Calculated properties

cuprous oxide (Cu2O) [Pn-3m], +3% [110] uniaxial strain, lateral dimensions fixed / rev-vdW-DF2 / calculated minimum direct band gap: 0.524 eV; vs lab value: unstrained Cu2O (cuprite, Pn-3m): band gap 2.17 eV (single crystal, 1.2 K, optical absorption)
vanadium iron aluminum silicide (VFe4AlSi2) [R-3m], -2.25% equibiaxial strain in (10-10) / DFT-PBEsol / lowest zone-center optical phonon frequency (negative if imaginary): 197.8 cm-1